{"compound": "NbCo4Pt", "space_group": "F-43m", "method": "DFT (PBEsol)", "lattice constant a [Å]": 6.613, "density [g/cm³]": 12.03, "mean distance to the nearest neighbour [Å]": 2.464}
{"compound": "MgC2", "space_group": "P4_2/mnm", "system": "ε_biax = -0.75% in the (110) plane", "method": "HSE06 hybrid DFT", "lattice constant a [Å]": 3.915, "lattice constant c [Å]": 4.905, "density [g/cm³]": 2.135, "mean distance to the nearest neighbour [Å]": 1.544, "shortest distance from C to its first shell of neighbours [Å]": 1.242, "longest distance from C to its first shell of neighbours [Å]": 1.244, "expt.": "unstrained MgC2 (P42/mnm): a = 3.934, c = 5.021 Å (powder, diffraction), density = 2.073 g/cm³ (X-ray)"}
{"compound": "Cu2HgSiS2TeSe", "space_group": "P1", "method": "HSE06 hybrid DFT", "lattice constant a [Å]": 5.714, "lattice constant b [Å]": 5.724, "lattice constant c [Å]": 6.721, "density [g/cm³]": 5.822, "mean distance to the nearest neighbour [Å]": 2.311, "shortest distance from Te to its first shell of neighbours [Å]": 2.510}
{"compound": "ordered W0.75Mo0.25O3", "space_group": "I4mm", "system": "at 6 GPa", "method": "HSE06 hybrid DFT", "lattice constant a [Å]": 7.420, "lattice constant c [Å]": 7.799, "density [g/cm³]": 6.493, "mean distance to the nearest neighbour [Å]": 1.800, "shortest distance from Mo to its first shell of neighbours [Å]": 1.703, "longest distance from Mo to its first shell of neighbours [Å]": 1.869}
{"compound": "ordered CdSe0.75Te0.25", "space_group": "R3m", "method": "r2SCAN meta-GGA", "lattice constant a [Å]": 4.419, "lattice constant c [Å]": 43.28, "density [g/cm³]": 5.542, "mean distance to the nearest neighbour [Å]": 2.678}
{"compound": "C6Cl2N2S4", "space_group": "P2_1/c", "system": "ε_biax = +1.2% in the (001) plane", "method": "HSE06+D3", "lattice constant a [Å]": 4.032, "lattice constant b [Å]": 8.225, "lattice constant c [Å]": 15.43, "density [g/cm³]": 1.950, "mean distance to the nearest neighbour [Å]": 1.480, "shortest distance from Cl to its first shell of neighbours [Å]": 1.702, "expt.": "C6Cl2N2S4 (P21/c): a = 3.85, b = 7.958, c = 15.528 Å (293 K, X-ray diffraction, on the paper's own axes)"}
{"compound": "V3NbAl2N2", "space_group": "P3m1", "method": "r2SCAN meta-GGA", "lattice constant a [Å]": 2.885, "lattice constant c [Å]": 13.48, "density [g/cm³]": 5.601, "mean distance to the nearest neighbour [Å]": 2.205, "shortest distance from V to its first shell of neighbours [Å]": 1.999, "longest distance from V to its first shell of neighbours [Å]": 2.021}
{"compound": "Y2Ni2Al", "space_group": "Immm", "method": "r2SCAN meta-GGA", "lattice constant a [Å]": 4.158, "lattice constant b [Å]": 5.383, "lattice constant c [Å]": 8.345, "density [g/cm³]": 5.729, "mean distance to the nearest neighbour [Å]": 2.658}